Computed values

Calculations on α-quartz SiO2 with r2SCAN yield a bulk modulus K of 38 GPa. When SiO2 (P3221) is measured, the bulk modulus is 37.1 GPa (alpha-quartz, single crystal, ultrasonic).
With PBEsol+DMFT at 600 K with a fixed double counting, we obtain for Cu6Co2Al5Se12 (space group P-4m2) (double counting: fixed, bands: pbesol, kelvin: 600) a relative DMFT spectral weight of the magnetic ions at the poorer gap edge (taken as 0 for no gap or a gap set by a wide band) of 0.00 %.
With r2SCAN+rVV10, we obtain for CuZn2GaS4 (space group I-4) (no spin) a density ρ of 4.32 g/cm3 and a cohesive energy Ec of 3.69 eV atom⁻¹.
Calculations on CoSi2Bi (space group Pmmn) with r2SCAN+rVV10 yield a density ρ of 7.31 g/cm3, an energy above the convex hull of competing phases of 292 meV atom⁻¹, a cohesive energy Ec of 4.31 eV atom⁻¹ and a D(EF) of 0.25 per eV per atom.
With r2SCAN+rVV10, we obtain for Y2MnBBi (space group C2) a density ρ of 7.00 g/cm3, an energy above the convex hull of competing phases of 68 meV atom⁻¹, a cohesive energy Ec of 4.83 eV atom⁻¹ and a D(EF) of 0.41 per eV per atom.
With r2SCAN, we obtain for a (010)-oriented surface of Ga2O3 (space group Fddd) a surface energy of 0.90 J/m2.
With r2SCAN, we obtain for MoReC (space group Pna21) a G of 115 GPa and an elastic modulus (E) of 310 GPa.
With r2SCAN, we obtain for Ta4Mn5CoAl2 (space group C2/m) a maximum atomic magnetic moment μ_max of 2.62 μB, a magnetization of 0.21 T, an absolute spin polarisation at the Fermi level of 3 % and an E(lowest non-FM order) − E(FM) of -86 meV per magnetic atom.
Calculations on Nb3W3Mn7 (space group R3m) with r2SCAN yield a mean atomic volume of 14.5 Å³/atom.
With r2SCAN+rVV10, we obtain for Mg4BAsSe4 (space group Pca21) a net magnetic moment μ of 0.00 μB per atom.
With a learned potential, on a structure that the potential relaxed and DFT didn't, we obtain for YScHfSe5 (space group Pnma) a volume after relaxation with a machine-learning interatomic potential instead of DFT of 25.73 Å³/atom, a MLIP formation energy (MLIP-relaxed structure, no DFT relaxation) of -1.802 eV atom⁻¹ and a machine-learned force field energy above the hull of competing phases (MLFF-optimised geometry, not optimised by DFT) of 76 meV atom⁻¹.
With r2SCAN, we obtain for CaMg3S4 (space group I-42m) a mean atomic volume of 24.6 Å³/atom.